MACE-MPA-0 (machine-learned potential) run on VMnIrNi (space group Pmmm) finished: lowest optical phonon frequency at Γ (imaginary shown as negative) = 144.9 1/cm
LDA run on RhSn2 (space group Fm-3m) finished: bulk modulus = 124 GPa
r2SCAN run on AgCuHgGeS4 (space group I-4) finished: lowest optical phonon frequency at Γ (imaginary shown as negative) = 31.41 1/cm
SG4 run on SnPb4SeTe4 (space group C2/m) finished: V/N = 31.6 Å3/atom
PBEsol run on Ca2HgF6 (space group Immm), -2.4% biaxial strain in the (001) plane finished: V/N = 13.3 Å3/atom
PET-OMAD-S (machine-learned potential) run on BaS3 (space group Cmcm) finished: V/N = 29.3 Å3/atom [expt.: BaS3 (P21212): volume = 24.16 Å³/atom (diffraction)]
TM run on NbO (space group R-3m) finished: density of electronic states g(E) within roughly 0.2 eV on either side of the Fermi level = 0.462 states/eV per atom, mean Fermi speed = 7.288 10⁵ m/s
r²SCAN-L run on CaPd2P4 (space group I4/mmm) finished: enthalpy of formation = -0.55 eV atom⁻¹
rVV10 run on MoCl6 (space group P-31m), at 1.5 GPa finished: theoretical band gap = 0.77 eV
vdW-DF-C09 run on MgGe2I6 (space group C2/m) finished: effective mass of electrons = 0.50 m_e
PBEsol run on IrAgCu3 (space group Cm), +3.6% biaxial strain in the (001) plane, other dimensions held finished: theoretical band gap = 0.00 eV
MS2 run on Ca4CuZn (space group P4/mmm) (remark: doubtful: it includes the strain energy of another functional's geometry) finished: enthalpy of formation = -0.03 eV atom⁻¹
PBEsol run on Sr2Zn3CdGe2Si2 (space group C2) (remark: doubtful: the cell and its end members may not have kept one structure) finished: SrZn2GeSi–SrCd2GeSi mixing energy (I4mm endmembers as reference) = 11.55 meV atom⁻¹
LDA run on MnP2 (space group P6/mmm) (remark: not the ground state; doubtful: it relaxed to a cell whose proportions differ from the given one's by over 8%) finished: enthalpy of formation = 0.46 eV atom⁻¹
r2SCAN run on Ge5C (space group I-4m2) (remark: without LO-TO splitting) finished: highest-frequency Γ mode without LO–TO splitting = 527 1/cm
BLYP run on LaMgNi2Ga2 (space group P-3m1), at 6 GPa finished: density of electronic states g(E) within roughly 0.2 eV on either side of the Fermi level = 0.624 states/eV per atom
HISS run on CsK2TlCl4 (space group P2/m) finished: lowest optical phonon frequency at Γ (imaginary shown as negative) = 31.30 1/cm
PBEsol run on RuNiCu (space group I4mm) finished: enthalpy of formation = 0.18 eV atom⁻¹
rMS-RPBEl run on dhcp Pd, -1.6% uniaxial strain along [11-20] finished: density of electronic states g(E) within roughly 0.2 eV on either side of the Fermi level = 2.016 states/eV per atom, mean Fermi speed = 2.565 10⁵ m/s, ΔE vs. the undeformed cell = 1.512 meV atom⁻¹, stress along the uniaxial loading direction (positive for tension) = -2.389 GPa
r2SCAN run on AlWN3 (space group Ama2) finished: calculated density = 6.258 g/cc, average nearest-neighbour interatomic distance = 1.822 angstrom, a = 3.258 angstrom, unit cell dimension c = 5.423 angstrom, mean distance between the aluminum site and the 6 closest atoms = 2.308 angstrom
PET-OMat-S (machine-learned potential) run on CdSn3Se4 (space group P4/mmm), +4.5% shear strain between [100] and [001] finished: lowest optical phonon frequency at Γ (imaginary shown as negative) = -38.30 1/cm
PBEsol run on BaSr2La4O9 (space group R3) finished: εs = 37.2
PBE0+SOC run on YCuHfS4 (space group Imma) finished: theoretical band gap = 1.65 eV
OFR2 run on Ta3W2 (space group R-3m) finished: density of electronic states g(E) within roughly 0.2 eV on either side of the Fermi level = 0.844 states/eV per atom
PET-OMat-S (machine-learned potential) run on Sc2MnNbO7 (space group Cm) finished: isotropic shear modulus μ (Hill approximation) = 42.61 GPa, VRH Young's modulus = 112.9 GPa, isotropic Poisson ratio (VRH) = 0.325, polycrystalline longitudinal sound velocity = 6.616 km/s, polycrystalline transverse sound velocity = 3.371 km/s, Debye temperature from elastic constants = 465.7 K
PET-OMAD-S (machine-learned potential) run on CsCd2GaSe4 (space group I-42m) finished: enthalpy of formation = -0.65 eV atom⁻¹
PBEsol run on MgZn4Se3Te2 (space group R3m), +2% biaxial strain in the (0001) plane, other dimensions held finished: lowest optical phonon frequency at Γ (imaginary shown as negative) = 27.80 1/cm
WC run on Cu3Ti (space group Fm-3m) finished: lowest optical phonon frequency at Γ (imaginary shown as negative) = 179.4 1/cm
PBEsol run on Mg2ZnN2 (space group I4/mmm), -1% uniaxial strain along [100] finished: V/N = 11.8 Å3/atom
PBEsol run on tetragonal YNbO4 (space group I41/a) finished: V/N = 12.1 Å3/atom [expt.: YNbO4 (C2/c): volume = 12.36 Å³/atom (diffraction)]
LDA run on W2IrNi (space group P4/mmm), on the lattice of W2IrRh finished: theoretical band gap = 0.00 eV
r2SCAN run on MgIn2Se4 (space group I-42m) finished: V/N = 28.7 Å3/atom